YNbO₄ (yttrium niobate) (space group P4̄m2, no. 115) was studied in SevenNet-0 (machine-learned potential), where its volume equals 11.7 Å³/atom. When YNbO4 (C2/c) is measured, the volume is 12.22 Å³/atom (diffraction).